DFT results

compound  symmetry  case  method  remark  highest zone-center phonon [cm⁻¹]  lab value
GaS  R-3m  +2.25% shear strain between [11-20] and [0001]  BEEF-vdW  without LO-TO splitting  348  GaS (3R rhombohedral R-3m): highest zone-centre phonon = 362 cm⁻¹ (film, Raman)